DFT results

Task: estimate the MACE-MPA-0 (machine-learned potential) result for orthorhombic ruthenium iridium niobium oxide RuIr2NbO8 (Cmm2) (uniaxial [001] strain of +0.8%).
Answer: volume 11 Å³ per atom

Q: What does DFT (PBEsol) give for cubic AuAgZn2 intermetallic (Fm-3m) ((001) in-plane biaxial strain of +2.4%)?
A: The lowest optical phonon at the zone centre (negative if imaginary) is 90.28 cm⁻¹.

Q: What does DFT (r2SCAN) give for trigonal Ti3Ta3Ru4Cu2 intermetallic (P-3m1) ((0001) in-plane biaxial strain of +2.4%) (remark: doubtful: the average over energy may be far from the value at the Fermi level itself, and can even change the other way)?
A: The density of states within about 0.4 eV of the Fermi level is 0.546 states/eV per atom.

Q: What does PET-OMat-S (machine-learned potential) give for ZrHfInC (P-6m2)?
A: The shear modulus (Hill average) is 78.64 GPa, the Young's modulus (Hill average) is 192.6 GPa, the elastic constant C11 is 239.6 GPa, the elastic constant C12 is 64.92 GPa, the elastic constant C13 is 53.59 GPa and the elastic constant C33 is 226.6 GPa.

Q: What does DFT (r2SCAN) give for orthorhombic scandium aluminum nitride Sc3AlN4 (Cmmm) (uniaxial [001] strain of +2%)?
A: The energy relative to the unstrained cell is 5.108 meV/atom and the uniaxial stress, positive in tension is 7.559 GPa.

Q: What does DFT (PBE) give for bcc tantalum?
A: The volume is 18 Å³ per atom.
Experimentally, Ta (Im-3m) has a volume of 18.06 Å³/atom (diffraction).

Task: estimate the DFT (PBEsol) result for NaLiAl2O4 (C2/m).
Answer: bulk modulus 143 GPa

Task: estimate the DFT (PBE) result for WZ indium phosphide.
Answer: longitudinal speed of sound in a polycrystal 4.696 km/s, transverse speed of sound in a polycrystal 2.605 km/s and elastic Debye temperature 290.0 K
Experimentally, InP (F-43m) has a longitudinal speed of sound of 5.13 km/s, a transverse speed of sound of 3.1 km/s and a Debye temperature of 321 K.

Q: What does MACE-MPA-0 (machine-learned potential) give for orthorhombic copper nickel oxide CuNi2O3 (Cmcm) (remark: doubtful: it relaxed to a cell whose proportions differ from the given one's by over 8%)?
A: The bulk modulus is 197 GPa.

Task: estimate the DFT-LDA result for tetragonal barium zirconium titanium oxide Ba2ZrTiO6 (P4/mmm) (uniaxial [100] strain of -1.2%).
Answer: volume 13 Å³ per atom

Task: estimate the DFT-LDA result for Ga3Li (Pm-3m) (-0.8% biaxial strain in the (111) plane) (remark: without LO-TO splitting).
Answer: highest zone-center phonon 338 cm⁻¹

Q: What does DFT (PBEsol) give for Bh CoPt (P-6m2)?
A: The magnetic moment is 1.1 μB per atom.
Measurements on CoPt (L1_0, P4/mmm) find a saturation moment per atom of 0.95 μB (sample only partially ordered, neutron diffraction).

Q: What does DFT (PBEsol) give for tetragonal zirconium hafnium oxide Zr3HfO8 (P-4m2)?
A: The lattice constant a is 3.578 Å, the lattice constant c is 10.33 Å, the density is 7.285 g/cm³, the mean distance to the nearest neighbour is 2.072 Å, the shortest distance from Zr to its first shell of neighbours is 2.074 Å and the longest distance from Zr to its first shell of neighbours is 2.075 Å.

Q: What does TPSS give for tetragonal strontium titanium zinc oxide Sr2TiZnO6 (P4/mmm)?
A: The density of states within about 0.2 eV of the Fermi level is 0.685 states/eV per atom.

Q: What does DFT (PBEsol) give for monoclinic InNbO2S2 (P2_1)?
A: The transverse speed of sound in a polycrystal is 2.661 km/s and the elastic Debye temperature is 352.1 K.

Q: What does PBE+D3(BJ) give for monoclinic WMo3S5Se3 (Pm)?
A: The lattice constant a is 5.534 Å, the lattice constant b is 3.198 Å, the lattice constant c is 12.41 Å, the density is 6.570 g/cm³, the mean distance to the nearest neighbour is 2.431 Å and the β of the conventional cell is 90.44 °.

Task: estimate the hybrid DFT (HSE06) result for rhombohedral zinc metastannate (R3c).
Answer: calculated band gap 2.7 eV
Experiment gives ZnSnO3 (R3c) a band gap of 3.4 eV.

Task: estimate the HSE06@PBE result for orthorhombic magnesium zinc oxide MgZn2O3 (Cmc2_1) ([010], [100] shear strain component = +4.5%).
Answer: calculated smallest direct gap 3.535 eV
When MgZn2O3 (alloy, P63mc) is measured, the band gap is 3.99 eV (film, optical transmission).

Q: What does DFT (PBEsol) give for columbite-type tin dioxide?
A: The elastic Debye temperature is 495.6 K.
Experiment gives SnO2 (rutile, P42/mnm) a Debye temperature of 554.8 K (298 K, from elastic constants, Hill average of measured single-crystal constants).

Task: estimate the rSCAN result for monoclinic tin tungsten oxide SnWO5 (Pm) (remark: doubtful).
Answer: hole mass (harmonic mean over directions) 2.127 m_e

Q: What does hybrid DFT (HSE06) give for hexagonal tungsten disulfide (P6_3/mmc) ((0001) in-plane biaxial strain of -2%)?
A: The calculated band gap is 1.5 eV.
When unstrained WS2 (P63/mmc) is measured, the band gap is 1.49 eV (scanning tunnelling spectroscopy).

Task: estimate the DFT-LDA result for tetragonal gallium aluminum antimonide GaAlSb2 (P-4m2) ((001) in-plane biaxial strain of -1%).
Answer: calculated smallest direct gap 0.212 eV

Q: What does DFT (PBE) give for CsBe2BO3F2 (R32)?
A: The formation energy is -2.8 eV per atom.

Q: What does DFT (PBEsol) give for tetragonal WMo3 intermetallic (P4/mmm)?
A: The bulk modulus is 292 GPa.